{"formula": "cubic Fe4IrTi", "sg": "F-43m", "xc": "MACE-MPA-0 (machine-learned potential)", "K0 [GPa]": 141}
{"formula": "chalcopyrite copper aluminum telluride", "case": "uniaxial ε_[001] = -2.25%, ε⊥ = 0", "xc": "HSE06", "avg. NN distance rNN [Å]": 2.591, "shortest Cu–neighbor distance in the first coordination shell [Å]": 2.583, "longest Cu bond length in the first coordination shell [Å]": 2.583}
{"formula": "monoclinic strontium nitride (Sr3N2)", "sg": "C2/m", "case": "under uniaxial strain of +1.5% in the [100] direction", "xc": "r²SCAN", "hole effective mass mh* harmonically averaged over directions [m_e]": 1.458, "E(ε) − E(0) [meV per atom]": 0.515, "applied uniaxial stress (σ > 0 for tension) [GPa]": 0.555}
{"formula": "GdVO4", "sg": "I41/amd", "xc": "r²SCAN", "V/N [Å^3/atom]": 13.8, "experiment": "volume 13.63 Å³/atom (diffraction)"}
{"formula": "monoclinic Bi2Ge2Te5", "sg": "Cm", "xc": "LDA", "remark": "doubtful: it includes the strain energy of another functional's geometry", "enthalpy of formation [eV atom⁻¹]": -0.06, "experiment": "Bi2Ge2Te5 (P-3m1): formation enthalpy -210 kJ/mol (powder, 298 K, EMF of concentration cells)"}
{"formula": "cubic Ni7W", "sg": "Fm-3m", "xc": "MEAM (force field)", "GH [GPa]": 113.8, "Hill-averaged Young's modulus [GPa]": 297.6, "C11 [GPa]": 354.0, "C12 [GPa]": 209.2, "C44 [GPa]": 154.2, "Poisson's ratio from the Hill-averaged bulk and shear moduli": 0.307}
{"formula": "monoclinic potassium tetratitanate (K2Ti4O9)", "sg": "C2/m", "case": "P = 12 GPa", "xc": "HSE06", "longest Ti bond length in the first coordination shell [Å]": 2.199, "relative volume change [%]": -11.88}
{"formula": "hexagonal Al3Ga2Lu3Ni", "sg": "P-62m", "xc": "r²SCAN", "enthalpy of formation [eV atom⁻¹]": -0.74}
{"formula": "hexagonal MgO6SnY2", "sg": "P-6m2", "xc": "HSE06", "D_calc [g/cc]": 5.194, "avg. NN distance rNN [Å]": 2.027, "a-axis length [Å]": 3.651, "lattice parameter c [Å]": 11.54, "average distance from the Y site to its 3 nearest neighbors [Å]": 2.181}
{"formula": "tetragonal Ba2CoNPt", "sg": "P4/mmm", "case": "P = 6 GPa", "xc": "HISS", "V/N [Å^3/atom]": 21.6}
{"formula": "orthorhombic Ag2CdSe4Si", "sg": "Pmn21", "xc": "r²SCAN", "D_calc [g/cc]": 5.437, "avg. NN distance rNN [Å]": 2.412, "a-axis length [Å]": 8.076, "cell length b [Å]": 7.340, "lattice parameter c [Å]": 6.926, "average distance from the Ag site to its 4 nearest neighbors [Å]": 2.653}
{"formula": "orthorhombic GaMgZn2", "sg": "Pmma", "case": "uniaxial ε_[001] = +2%, ε⊥ = 0", "xc": "r²SCAN", "density of states within about 0.2 eV of the Fermi energy [states/eV per atom]": 0.302, "E(ε) − E(0) [meV per atom]": 2.366, "applied uniaxial stress (σ > 0 for tension) [GPa]": 2.388}
{"formula": "orthorhombic Au4Cu3", "sg": "Immm", "xc": "HSE06", "V/N [Å^3/atom]": 15.2}
{"formula": "hexagonal Ru3V", "sg": "P63/mmc", "xc": "r²SCAN", "V/N [Å^3/atom]": 13.5}
{"formula": "trigonal Hf2Se10Sn2Zr", "sg": "P-3m1", "case": "under biaxial strain of +2% in the (0001) plane, other dimensions fixed", "xc": "EV93", "calculated Eg^dir [eV]": 1.348}
{"formula": "rhombohedral sodium zinc fluoride (NaZnF3)", "sg": "R3c", "xc": "PBEsol", "me* [m_e]": 0.48}